crystal	symmetry	system	experimental value	functional	volume [Å³/atom]
ScHf₆N₈	Fm3̄m, #225	-	-	revTPSS	12
Ti16Ge8Si24C	P1	no spin	-	r2SCAN	14
SrNi₃	R3̄m, #166	-	-	r2SCAN	15
RbCuO2	Cmcm	-	volume = 19.50 Å³/atom (diffraction)	r2SCAN	19